Simulation summary

| Crystal | Space group | Theory | Mean atomic volume [A^3/atom] | measured |
|---|---|---|---|---|
| neodymium copper oxide | I4/mmm | MACE-MPA-0 (machine-learned potential) | 13.9 | volume 13.53 Å³/atom (diffraction) |
| niobium monoarsenide | I4<sub>1</sub>md | PET-OMat-S+D3(BJ) (machine-learned potential) | 17.3 | volume 17.39 Å³/atom (diffraction) |